Simulation summary

MnFe5 (P2/m, no. 10) by MEAM (force field) (remark: without LO-TO splitting) -> highest phonon wavenumber at q = 0 (without LO–TO splitting) 273 cm^-1
Sn4GeS3Te2 (R3m, no. 160) by DFT (PBEsol) (remark: without LO-TO splitting) -> highest phonon wavenumber at q = 0 (without LO–TO splitting) 220 cm^-1
MnFeNi2 (I-4m2, no. 119) by MEAM (force field) (remark: not the ground state; without LO-TO splitting) -> highest phonon wavenumber at q = 0 (without LO–TO splitting) 267 cm^-1
Ba3SrBi2 (Immm, no. 71) by DFT (PBE) (remark: without LO-TO splitting) -> highest phonon wavenumber at q = 0 (without LO–TO splitting) 110 cm^-1
Pb2SSe (Pmn21, no. 31) by DFT (PBEsol) (remark: without LO-TO splitting) -> highest phonon wavenumber at q = 0 (without LO–TO splitting) 179 cm^-1
MnCuCdAl (P4mm, no. 99) by DFT (PBEsol) (remark: without LO-TO splitting) -> highest phonon wavenumber at q = 0 (without LO–TO splitting) 311 cm^-1
BiSbSeTe2 (R3m, no. 160) by PBE+D3 (remark: without LO-TO splitting) -> highest phonon wavenumber at q = 0 (without LO–TO splitting) 170 cm^-1
Ga2AsBi (P3m1, no. 156) by DFT (PBE) (remark: without LO-TO splitting) -> highest phonon wavenumber at q = 0 (without LO–TO splitting) 233 cm^-1
CuInSe2 (R3m) by PET-MAD-S 1.6 (machine-learned potential) (remark: without LO-TO splitting) -> highest phonon wavenumber at q = 0 (without LO–TO splitting) 238 cm^-1 [experimental value: CuInSe2 (I-42d): highest zone-centre phonon = 212 cm⁻¹ (unpolarised far-infrared reflectivity)]
CrCS (Pmn21, no. 31) by DFT-LDA (remark: without LO-TO splitting) -> highest phonon wavenumber at q = 0 (without LO–TO splitting) 852 cm^-1
BaSrCuO3 (C2/m, no. 12) by MACE-MPA-0 (machine-learned potential) (remark: without LO-TO splitting) -> highest phonon wavenumber at q = 0 (without LO–TO splitting) 481 cm^-1
Mg2HgZnSe4 (Cm, no. 8) by SevenNet-l3i5+D3(BJ) (machine-learned potential) (remark: without LO-TO splitting) -> highest phonon wavenumber at q = 0 (without LO–TO splitting) 288 cm^-1
TaNbP2 (Pmm2, no. 25) by PET-OMAD-S (machine-learned potential) (remark: without LO-TO splitting) -> highest phonon wavenumber at q = 0 (without LO–TO splitting) 387 cm^-1
Sb2AsClBr2 (Pmn21) by MACE-MPA-0+D3(BJ) (machine-learned potential) (remark: without LO-TO splitting) -> highest phonon wavenumber at q = 0 (without LO–TO splitting) 200 cm^-1
Mo2Co2NiSi4 (P3m1, no. 156) by DFT (PBEsol) (remark: without LO-TO splitting) -> highest phonon wavenumber at q = 0 (without LO–TO splitting) 372 cm^-1
Al2CTe (R3m, no. 160) by PET-MAD-S 1.6 (machine-learned potential) (remark: without LO-TO splitting) -> highest phonon wavenumber at q = 0 (without LO–TO splitting) 709 cm^-1
BaPd2SbBi (Pmm2, no. 25) by DFT (PBE) (remark: without LO-TO splitting) -> highest phonon wavenumber at q = 0 (without LO–TO splitting) 154 cm^-1
InBP2 (R3m, no. 160) by DFT (PBE) (remark: without LO-TO splitting) -> highest phonon wavenumber at q = 0 (without LO–TO splitting) 713 cm^-1
Y2Ni2SiTe (R3m) by PET-OMat-S+D3(BJ) (machine-learned potential) (remark: without LO-TO splitting) -> highest phonon wavenumber at q = 0 (without LO–TO splitting) 286 cm^-1
PdNiInSb (Pmn21) by PET-OMat-S (machine-learned potential) (remark: without LO-TO splitting) -> highest phonon wavenumber at q = 0 (without LO–TO splitting) 203 cm^-1
CaBeTiPb2 (P4/nmm) by SevenNet-0 (machine-learned potential) (remark: without LO-TO splitting) -> highest phonon wavenumber at q = 0 (without LO–TO splitting) 433 cm^-1
VWGe2Si2 (P4/mmm) by DFT (PBEsol) (remark: without LO-TO splitting) -> highest phonon wavenumber at q = 0 (without LO–TO splitting) 411 cm^-1
NbWGe2Si2 (C2/m, no. 12) by PET-MAD-S 1.6 (machine-learned potential) (remark: without LO-TO splitting) -> highest phonon wavenumber at q = 0 (without LO–TO splitting) 349 cm^-1
InGaAlAs3 (P3m1, no. 156) by DFT (PBEsol) (remark: without LO-TO splitting) -> highest phonon wavenumber at q = 0 (without LO–TO splitting) 355 cm^-1